{"formula": "TiTe", "sg": "#187", "xc": "HSE", "calculated bandgap energy [eV]": 0.0}
{"formula": "Cr₇SrO₁₂", "sg": "#204", "xc": "MACE-MPA-0 (machine-learned potential)", "longitudinal wave velocity of the polycrystalline aggregate [km/s]": 7.173, "polycrystalline shear wave velocity [km/s]": 3.483, "Debye characteristic temperature from elastic data [K]": 532.2}
{"formula": "B₂NP", "sg": "#51", "xc": "rev-vdW-DF2", "Voigt–Reuss–Hill shear modulus [GPa]": 62.81, "VRH-averaged elastic modulus E [GPa]": 154.1, "Poisson's ratio from the Hill-averaged bulk and shear moduli": 0.227}
{"formula": "CoBaO₂H", "sg": "#123", "xc": "GGA-PBEsol", "bulk modulus K [GPa]": 135}
{"formula": "W₃Zr₅", "sg": "#123", "xc": "MN15-L", "calculated bandgap energy [eV]": 0.0}
{"formula": "GaFe₂Si", "sg": "#123", "xc": "MS-B86bl", "electronic density of states near the Fermi level (within about 0.2 eV) [states/eV per atom]": 0.785, "mean Fermi speed [10⁵ m/s]": 2.769, "largest local spin magnetic moment μ_spin [Bohr magnetons]": 0.000}
{"formula": "TaAgCu4", "sg": "F-43m", "xc": "r²SCAN", "Poisson's ratio from the Hill-averaged bulk and shear moduli": 0.296, "longitudinal wave velocity of the polycrystalline aggregate [km/s]": 5.080, "polycrystalline shear wave velocity [km/s]": 2.736, "Debye characteristic temperature from elastic data [K]": 385.0}
{"formula": "LiAg4", "sg": "Immm", "xc": "SevenNet-l3i5 (machine-learned potential)", "ΔE_f [eV atom⁻¹]": -0.1}
{"formula": "Co₃RuGeSi₃", "sg": "#146", "case": "(0001)-plane biaxial strain: -2%", "xc": "PET-OMat-S (machine-learned potential)", "volume per atom [Å^3/atom]": 12}
{"formula": "Ga₃Li", "sg": "#65", "xc": "r2SCAN-L", "electronic density of states near the Fermi level (within about 0.2 eV) [states/eV per atom]": 0.334, "mean Fermi speed [10⁵ m/s]": 11.62}
{"formula": "ZnCoTaSc", "sg": "#99", "xc": "MACE-MPA-0 (machine-learned potential)", "Voigt–Reuss–Hill shear modulus [GPa]": 30.62, "VRH-averaged elastic modulus E [GPa]": 83.97, "elastic stiffness constant C11 [GPa]": 141.9, "elastic stiffness constant C12 [GPa]": 94.69, "elastic stiffness constant C13 [GPa]": 101.3, "elastic stiffness constant C33 [GPa]": 111.0}
{"formula": "In₄Ga₃As₄Sb₃", "sg": "#160", "case": "(0001)-plane biaxial strain: +2%", "xc": "GGA-PBEsol", "strain energy per atom [meV/atom]": 7.714, "mean in-plane stress σ_∥ (positive = tensile) [GPa]": 2.153}
{"formula": "WGaInO₆", "sg": "#163", "xc": "vdW-DF-cx", "calculated bandgap energy [eV]": 2.6}
{"formula": "SnZn₂Pb₂Se₅", "sg": "#160", "xc": "GGA-PBEsol", "ΔE_f [eV atom⁻¹]": -0.4}
{"formula": "C₆H₅NO₃", "sg": "#11", "case": "under 1 GPa pressure", "xc": "MS-PBEl", "calculated E_g^dir [eV]": 3.045}
{"formula": "GdSF", "sg": "#129", "xc": "r²SCAN", "calculated bandgap energy [eV]": 1.5, "expt.": "band gap = 2.53 eV (optical absorption edge)"}
{"formula": "RhIr₃La₂Ge₄", "sg": "#115", "case": "under 20 GPa pressure", "xc": "MGGAC", "reflectivity R(λ = 589 nm) [%]": 50.53, "extinction coefficient at 589 nm": 2.869, "real refractive index (193 nm)": 1.920, "extinction coefficient at 193 nm": 1.764}
{"formula": "TaRb₃SeTe₃", "sg": "#160", "xc": "HSE", "a [Å]": 12.73, "cell length c [Å]": 7.340, "mass density [g cm⁻³]": 4.346, "average nearest-neighbour interatomic distance [Å]": 2.849}
{"formula": "Ti2Fe2RhNiAl2", "sg": "P-4m2", "xc": "GGA-PBEsol", "remark": "doubtful", "electronic density of states near the Fermi level (within about 0.2 eV) [states/eV per atom]": 0.436}
{"formula": "CoLa", "sg": "#194", "case": "(0001)-plane biaxial strain: +0.5%", "xc": "MACE-MPA-0 (machine-learned potential)", "volume per atom [Å^3/atom]": 23}
{"formula": "C₂₃H₁₁F₅O₂S₂", "sg": "#2", "case": "under 0.5 GPa pressure", "xc": "r2SCAN+D3(BJ)", "lowest zone-centre optic mode frequency (negative when imaginary) [1/cm]": 35.29}
{"formula": "C₈H₈N₂O₂", "sg": "#15", "case": "under 1.5 GPa pressure", "xc": "r2SCAN+D3(BJ)", "conduction-band effective mass [m0]": 1.74}
{"formula": "ScTiGeN", "sg": "P-3m1", "xc": "HSE", "remark": "without LO-TO splitting", "highest phonon wavenumber at q = 0 (without LO–TO splitting) [1/cm]": 567}
{"formula": "Hg₂Zn₃MgS₆", "sg": "#1", "xc": "GGA-PBEsol", "remark": "doubtful", "static ε_r": 11}
{"formula": "ZnNi₃Y₂Ge₄", "sg": "#115", "case": "under 12 GPa pressure", "xc": "HSE", "calculated bandgap energy [eV]": 0.0}
{"formula": "Cr₄GdC₄", "sg": "#87", "xc": "PBEsol+DMFT", "largest long-lived d-shell local moment in the paramagnetic state [Bohr magnetons]": 0.314, "largest instantaneous d-shell magnetic moment [Bohr magnetons]": 1.878, "m*/m_band": 1.308}
{"formula": "MoBaS₄", "sg": "#88", "case": "(001)-plane biaxial strain: +0.8%", "xc": "HSE", "calculated E_g^dir [eV]": 1.988, "strain energy per atom [meV/atom]": 0.424, "mean in-plane stress σ_∥ (positive = tensile) [GPa]": 0.352}
{"formula": "AlIn₅P₅As", "sg": "#156", "xc": "GGA-PBEsol", "calculated E_g^dir [eV]": 0.505}
{"formula": "TaNb3Co4P4", "sg": "Pm", "case": "+2.25% shear strain between [100] and [001]", "xc": "MACE-MPA-0 (machine-learned potential)", "strain energy per atom [meV/atom]": 2.678, "shear stress [GPa]": 2.962}
{"formula": "RuPdSi₂", "sg": "#99", "xc": "DFT-LDA", "ΔE_f [eV atom⁻¹]": -0.5}
{"formula": "K2VFCl4", "sg": "P4/mmm", "xc": "r²SCAN", "volume per atom [Å^3/atom]": 26}
{"formula": "Ga₂ScY₅O₂", "sg": "#38", "xc": "HSE", "electronic density of states near the Fermi level (within about 0.2 eV) [states/eV per atom]": 0.542}